{"compound": "scandium tantalum carbide ScTaC2", "space_group": "No. 166", "system": "neutral interstitial O, supercell of 28 atoms", "method": "GGA-PBEsol", "max. displacement of host atoms [Å]": 0.147}
{"compound": "BaPb", "space_group": "Cmcm", "system": "(010) surface, 19.4 Å film", "method": "GGA-PBEsol", "remark": "doubtful: it includes the strain energy of another functional's geometry", "surface energy σ [J/m^2]": 0.28}
{"compound": "Nb2SeS3Br4", "space_group": "No. 8", "method": "rev-vdW-DF2", "hole effective mass mh* harmonically averaged over directions [m_0]": 1.803}
{"compound": "NiAs-type VP", "space_group": "No. 194", "system": "(10-10) surface, 8.0-Å-thick slab", "method": "GGA-PBEsol", "average DOS within approximately ±0.2 eV of the Fermi level [states/eV per atom]": 0.894}
{"compound": "ordered Ge0.5Si0.5O2", "space_group": "No. 31", "system": "(100) surface, 8.4-Å-thick slab", "method": "HSE06@PBE", "calculated band-gap energy [eV]": 2.91}
{"compound": "lead oxide PbO", "space_group": "No. 129", "system": "nanosheet, 4L", "method": "HSE", "calculated minimum direct band gap [eV]": 2.892, "measured": "bulk PbO (P4/nmm): smallest direct gap 2.84 eV (300 K, optical absorption)"}
{"compound": "CSi5", "space_group": "No. 12", "method": "GGA-PBEsol", "E_f [eV per atom]": 0.28}
{"compound": "K-Ag-Bi compound K2AgBi", "space_group": "No. 63", "system": "Ge-on-Bi substitution, 25% Ge doping", "method": "RPBE", "cell spin magnetic moment [μB]": 1, "maximum local spin moment [μB]": 0.120}
{"compound": "Ta2Nb2CN3", "space_group": "P3m1", "method": "GGA-PBE", "average DOS within approximately ±0.4 eV of the Fermi level [states/eV per atom]": 0.284}
{"compound": "cadmium aluminum tin oxide Cd3Al2SnO8", "space_group": "No. 8", "system": "neutral vacant Al site (site 2 of 2), supercell of 28 atoms", "method": "GGA-PBEsol", "calculated maximum bandgap in the neighbourhood of the Fermi energy [eV]": 0.805, "calculated electronic gap between occupied and empty levels [eV]": 0.000}
{"compound": "ordered Sr0.5Ca0.5AlO3", "space_group": "No. 123", "system": "neutral vacant O site (site 2 of 2), 30-atom cell, μi = μi(pure element)", "method": "AM05", "remark": "doubtful: it includes the strain energy of another functional's geometry", "E_f [eV]": 0.19}
{"compound": "Si3CGe2", "space_group": "No. 156", "system": "(11-20) surface, 9.1-Å-thick slab", "method": "GGA-PBEsol", "remark": "doubtful", "work function [eV]": 4.53}
{"compound": "nickel silicide NiSi2", "space_group": "No. 140", "system": "neutral Ni antisite on the Si site, +0.8% biaxial strain in the (001) plane, 24-atom supercell", "method": "r²SCAN", "average DOS within approximately ±0.4 eV of the Fermi level [states/eV per atom]": 0.301}
{"compound": "Si", "space_group": "No. 12", "system": "(001) surface, 17.4 Å slab, dangling bonds saturated with H", "method": "HSE", "electron affinity χ [eV]": 3.78}
{"compound": "Lu", "space_group": "No. 194", "system": "(0001) surface, 16.4-Å-thick slab", "method": "MS2", "work function [eV]": 3.50, "measured": "Lu (hcp, P63/mmc): work function 3.3 eV"}
{"compound": "ZnSiO3", "space_group": "No. 44", "method": "GGA-PBE", "E_f [eV per atom]": -2.04, "measured": "ZnSiO3 (phase not stated): formation enthalpy -294.6 kcal/mol, or -2.555 eV/atom (298 K)"}
{"compound": "molybdenum gallium silicide MoGaSi", "space_group": "No. 153", "system": "(0001) surface, 8.8-Å-thick slab", "method": "RPBE", "remark": "doubtful: it includes the strain energy of another functional's geometry", "surface energy σ [J/m^2]": 1.77}
{"compound": "ordered Na0.5Li0.5CrF4", "space_group": "No. 71", "method": "PBE+U", "remark": "doubtful: it includes the strain energy of another functional's geometry", "mixing enthalpy with respect to P2/m LiCrF4 and P2/m NaCrF4 [meV/atom]": 8.023}
{"compound": "In3P2As", "space_group": "P3m1", "system": "neutral In vacancy (site 6 of 6), 36-atom cell, from the pure elements", "method": "LDA", "remark": "doubtful", "E_f [eV]": 3.79}
{"compound": "WSSe", "space_group": "P3m1", "system": "Cl substituting for S (site 2 of 4), 1 in 12", "method": "r2SCAN+D3(BJ)", "lattice parameter a [Å]": 3.236, "c [Å]": 25.51, "average nearest-neighbor distance at the 3-coordinate dopant site [Å]": 2.562, "per-atom volume change ΔV/V0 [%]": 0.379}
{"compound": "PtSSe", "system": "neutral S antisite on the Se site in a sheet, 36-atom cell, μi = μi(pure element)", "method": "GGA-PBE", "remark": "doubtful: it includes the strain energy of another functional's geometry", "E_f [eV]": -0.07}
{"compound": "hafnium tantalum carbide HfTaC2", "space_group": "No. 166", "system": "(11-20) surface, 9.6-Å-thick slab", "method": "GGA-PBE", "average DOS within approximately ±0.2 eV of the Fermi level [states/eV per atom]": 0.360}
{"compound": "yttrium lutetium nitride Y3LuN4", "space_group": "No. 221", "method": "GGA-PBE", "remark": "doubtful: the gap is so narrow that the bands may be inverted", "electron effective mass [m_0]": 0.16}
{"compound": "Ga3P2As", "space_group": "No. 156", "system": "(11-20) surface, 7.8-Å-thick slab", "method": "HSE06@PBE", "calculated minimum direct band gap [eV]": 2.217}
{"compound": "Sn3Si2Ge", "space_group": "No. 119", "method": "PET-OMAD-S (machine-learned potential)", "incompressibility [GPa]": 56}
{"compound": "zinc-blende AlAs", "space_group": "No. 216", "system": "Ge-on-As substitution, 1 of 27 replaced", "method": "HSEsol", "calculated maximum bandgap in the neighbourhood of the Fermi energy [eV]": 1.467, "calculated electronic gap between occupied and empty levels [eV]": 0.087, "maximum local spin moment [μB]": 0.178, "measured": "undoped AlAs (F-43m): band gap 2.16 eV (approximate)"}
{"compound": "TlSe-type TlInTe2", "method": "LDA", "lattice parameter a [Å]": 8.260, "c [Å]": 7.021, "ρ_calc [g/cm3]": 7.966, "mean nearest-neighbour (NN) spacing [Å]": 2.969, "shortest interatomic distance d_min [Å]": 2.796, "measured": "a = 8.494 Å"}
{"compound": "vanadium selenide VSe2", "space_group": "No. 164", "system": "neutral vacant Se site, supercell of 24 atoms", "method": "PBE+D3(BJ)", "average DOS within approximately ±0.4 eV of the Fermi level [states/eV per atom]": 0.659, "spin polarization near the Fermi level [%]": 2.19, "cell spin magnetic moment [μB]": 2.117, "maximum local spin moment [μB]": 0.525}
{"compound": "cobalt carbide Co2C", "space_group": "No. 58", "system": "P-on-C substitution, 25% P doping", "method": "LDA", "lattice parameter a [Å]": 3.801, "length of lattice vector b [Å]": 4.791, "c [Å]": 3.030, "average nearest-neighbor distance at the 6-coordinate dopant site [Å]": 2.166, "per-atom volume change ΔV/V0 [%]": 5.443}
{"compound": "ordered Mg0.5Cd0.5Te", "space_group": "No. 160", "method": "r²SCAN", "lattice parameter a [Å]": 4.607, "c [Å]": 22.50, "ρ_calc [g/cm3]": 4.720, "mean nearest-neighbour (NN) spacing [Å]": 2.808, "shortest interatomic distance d_min [Å]": 2.797}
{"compound": "niobium germanide NbGe2", "space_group": "No. 180", "method": "LDA", "calculated band-gap energy [eV]": 0.00, "measured": "band gap 0 eV (CrSi2 type, metallic, no gap)"}
{"compound": "ordered InP0.75As0.25", "space_group": "No. 160", "system": "neutral As antisite on the In site (site 2 of 4), +1% biaxial strain in the (0001) plane (cubic {111}), 32-atom supercell, referenced to the pure elements", "method": "vdW-DF-C09", "remark": "doubtful: it includes the strain energy of another functional's geometry", "E_f [eV]": 1.75}